DFT results

- cubic SnCoMn2 in F-43m, +1.2% uniaxial strain parallel to [111]: r2SCAN calculated bandgap 0.0 eV
- wakefieldite (VYO4), +4.5% shear deformation between [001] and [100]: PBEsol (remark: without LO-TO splitting) highest Γ-point phonon frequency 905 1/cm [experiment: unstrained VYO4 (I41/amd): highest zone-centre phonon = 891.1 cm⁻¹ (Raman)]
- orthorhombic Ga2In2Sc4SrBa in Amm2: HISS calculated bandgap 0.0 eV
- rock-salt TiN, +2.4% shear deformation between [001] and [110]: r2SCAN EPC constant λ 0.754, conduction-electron mean free path at 300 K 3.773 nm
- tetragonal ZnCdMg2O4 in P-4m2, P = 2 GPa: PET-OMat-S (machine-learned potential) κl,avg (300 K) 20.55 W/m-K, lattice thermal conductivity perpendicular to the c axis at 300 K 25.39 W/m-K, κph ∥ c at 300 K 10.88 W/m-K, average lattice thermal conductivity of the isotopically pure crystal at 300 K 21.89 W/m-K
- Ru2NiAl3 in P4/mmm, on the lattice of Ru2RhAl3: MS-PBEl DOS within ~0.2 eV of EF 0.523 states/eV per atom
- orthorhombic Al2PSb in Pmc21: PET-OMAD-S (machine-learned potential) formation enthalpy -0.3 eV atom⁻¹
- MgCdZn2TeSe3 in Cm: PBEsol (remark: doubtful) ε(0) 10
- In2SeS in Cm: MACE-MPA-0+D3(BJ) (machine-learned potential) mean atomic volume 25 Å³ per atom
- rhombohedral Co2Ge2STe3 in R3m: SevenNet-0 (machine-learned potential) bulk modulus B0 38 GPa
- monoclinic GaIn3P3As in Pm, P = 4 GPa: r2SCAN calculated direct band gap 1.148 eV
- tetragonal Ni2PdPtSi2 in P4mm, -1.6% uniaxial strain parallel to [001]: LDA DOS within ~0.2 eV of EF 0.139 states/eV per atom, E(ε) − E(0) 2.702 meV/atom, uniaxial stress (tension positive) -4.525 GPa
- orthorhombic PtY2Ge in Amm2: PBEsol softest optical mode frequency at q = 0 (negative if unstable) 85.23 1/cm
- cubic InSc3N4 in Pm-3m: PBEsol calculated direct band gap 0.650 eV
- rhombohedral AlScN2 in R3m: PBEsol mean atomic volume 12 Å³ per atom
- MgCuP in P-62m: PET-OMAD-S (machine-learned potential) formation enthalpy -0.5 eV atom⁻¹
- trigonal LaLi2S3 in P-3m1: HSE06 formation enthalpy -1.4 eV atom⁻¹
- hexagonal MoNbSi in P-62m: BEEF-vdW formation enthalpy -0.6 eV atom⁻¹
- ZrAg5 in P-62m: HSE06 formation enthalpy 0.0 eV atom⁻¹
- orthorhombic Al2InN3 in Imm2, under biaxial strain of +1% in the (010) plane: HSE06+BSE real part of the complex refractive index at 589 nm with excitonic effects 2.426
- β-Sn in I41/amd, +1% biaxial strain in the (110) plane: r2SCAN (110) out-of-plane strain -0.614 %
- hexagonal CaSrNI in P63mc: v2-sregTM calculated direct band gap 2.291 eV
- cubic ZrHf3O in Pm-3m: HSE06 formation enthalpy -1.0 eV atom⁻¹
- ScInAl2N4 in P2/m, +1% biaxial strain in the (001) plane: MACE-MPA-0 (machine-learned potential) mean atomic volume 11 Å³ per atom
- Ca2Ag2SeTeF2 in P4mm, on the lattice of Sr2Ag2SeTeF2: HSE06 calculated bandgap 1.4 eV
- monoclinic V10ZrHf in C2/m, under biaxial strain of -1.6% in the (001) plane: HSE06 DOS within ~0.4 eV of EF 1.103 states/eV per atom, E(ε) − E(0) 4.692 meV/atom, average in-plane stress (σxx + σyy)/2 (tensile > 0) -2.680 GPa
- rhombohedral Ga5P4Sb in R3m: HSE06 mean atomic volume 22 Å³ per atom
- cubic BiCaNa in F-43m: HSE06 calculated direct band gap 1.567 eV
- tetragonal Ca4GeS5 in I4: PBEsol (remark: without LO-TO splitting) highest Γ-point phonon frequency 256 1/cm
- rhombohedral Rh3IrYCa in R3m, +3.6% shear deformation between [0001] and [1-100]: HSEsol DOS within ~0.2 eV of EF 0.566 states/eV per atom, E(ε) − E(0) 4.187 meV/atom, shear stress τ 2.121 GPa
- rhombohedral CaHOF in R3m, under biaxial strain of -0.8% in the (0001) plane: r2SCAN+D4 (remark: without LO-TO splitting) highest Γ-point phonon frequency 3667 1/cm
- tetragonal ZnCaSi2N4 in I-4: PET-OMAD-S+D3(BJ) (machine-learned potential) isotropic shear modulus μ (Hill approximation) 68.90 GPa, E_VRH 181.0 GPa, second-order elastic constant C11 319.8 GPa, second-order elastic constant C12 109.9 GPa, second-order elastic constant C13 145.9 GPa, second-order elastic constant C33 146.4 GPa